| compound | space group | case | functional | volume [Å³ per atom] | observed |
|---|---|---|---|---|---|
| GeBi2Te4 | I-4m2, #119 | - | DFT-PBEsol | 32.4 | GeBi2Te4 (R-3m): volume = 29.61 Å³/atom (diffraction) |
| TiTa | Cmmm | -1.6% uniaxial strain along [100] | revPBE | 17.9 | - |
| MgFBr | P6_3/mmc, #194 | uniaxially strained by -1.2% along [1-100] | LAK | 22.8 | - |
| CsAgF2 | P4/mmm, #123 | - | DFT-PBE | 22.5 | - |